1. Cs2SnF6 (P-3m1, #164): rSCAN volume 19.0 Å³ per atom
2. C15 ZrNi2, at 6 GPa: PET-OMat-S (machine-learned potential) volume 13.5 Å³ per atom [expt.: ZrNi2 (Fd-3m) at ambient pressure: volume = 13.78 Å³/atom (diffraction)]
3. FePtNi6 (Fm-3m), +2% biaxial strain in the (111) plane: DFT-PBE volume 12.0 Å³ per atom
4. SrLaCuO4 (Fmm2, #42): DFT-PBEsol volume 12.9 Å³ per atom
5. MoAs2 (C2/m, #12): DFT-PBEsol volume 16.6 Å³ per atom [expt.: MoAs2 (C2): volume = 16.77 Å³/atom (diffraction)]
6. TiSi7C8 (P3m1, #156), -3% biaxial strain in the (0001) plane: DFT (LDA) volume 10.0 Å³ per atom
7. ordered PbSe0.25Te0.75 (R-3m, #166), -1.2% biaxial strain in the (0001) plane: DFT (LDA) volume 30.9 Å³ per atom
8. IrPtGeSi (Pm, #6), +1.5% biaxial strain in the (001) plane: PET-OMAD-S (machine-learned potential) volume 15.3 Å³ per atom
9. Co3Ni4Cu (P3m1), -1% biaxial strain in the (10-10) plane: MACE-MPA-0 (machine-learned potential) volume 10.9 Å³ per atom
10. alpha-GaPO4 (P3121, #152), at 16 GPa: AM05 volume 10.2 Å³ per atom [expt.: GaPO4 (P3121) at ambient pressure: volume = 12.74 Å³/atom (293 K, diffraction)]
11. ordered PbHg0.5Zn0.5S2 (Cm, #8): MACE-MPA-0 (machine-learned potential) volume 27.1 Å³ per atom
12. Cs3La3Si2I4 (Cc, #9), -0.5% biaxial strain in the (001) plane: DFT-PBE volume 45.9 Å³ per atom
13. CoNi3Si8 (Cmmm): PET-OMat-S (machine-learned potential) volume 13.1 Å³ per atom
14. NbWSi4 (Amm2, #38), +1.5% biaxial strain in the (010) plane: DFT-PBE volume 14.7 Å³ per atom
15. VWN2 (Pmm2, #25), +1.6% biaxial strain in the (001) plane: DFT-PBE volume 9.8 Å³ per atom
16. RhCoPtAl3 (P4mm, #99): DFT-PBE volume 13.3 Å³ per atom
17. Cs2AuSbCl6 (P4/mmm, #123): DFT-PBEsol volume 30.2 Å³ per atom
18. LiNbSe3 (R-3c, #167), at 4 GPa: DFT-PBEsol volume 20.8 Å³ per atom
19. ordered LiTa0.5Nb0.5O3 (R-3, #148), at 9 GPa: DFT-PBE volume 10.3 Å³ per atom
20. Cu2CoCrO4 (C2/m): PBE+U volume 10.4 Å³ per atom
21. In4GaAl2As7 (R3m, #160): DFT (LDA) volume 25.5 Å³ per atom
22. NbTi3Si4 (Pmmm), +0.5% biaxial strain in the (001) plane: DFT-PBEsol volume 14.5 Å³ per atom
23. Ag2Nb2O3Se3 (R3), at 4 GPa: SevenNet-l3i5 (machine-learned potential) volume 17.7 Å³ per atom
24. K2AuMnCl6 (P-3m1, #164): MACE-MPA-0 (machine-learned potential) volume 27.9 Å³ per atom
25. Nb3N2 (R-3m, #166), +3% biaxial strain in the (0001) plane: PET-MAD-S 1.6 (machine-learned potential) volume 12.9 Å³ per atom
26. In3GaS4 (Cmmm): DFT-r2SCAN volume 21.9 Å³ per atom
27. ordered W0.5Mo0.5Se0.75Te1.25 (Pm, #6), -0.75% biaxial strain in the (001) plane: r2SCAN+D3(BJ) volume 23.9 Å³ per atom
28. zincblende GaAs (F-43m, #216): GFN1-xTB (tight binding) volume 24.1 Å³ per atom [expt.: volume = 22.59 Å³/atom (diffraction)]
29. Cu2V3NbO8 (R-3m): PBE+U volume 11.6 Å³ per atom
30. Cu4TiS4 (I-42m, #121), -4.5% biaxial strain in the (001) plane: DFT-PBEsol volume 16.0 Å³ per atom
31. Al4B4N7Sb (Pmm2, #25): rev-vdW-DF2 volume 13.0 Å³ per atom
32. NaI (Fm-3m): PBE+D3(BJ) volume 32.7 Å³ per atom [expt.: volume = 33.90 Å³/atom (diffraction)]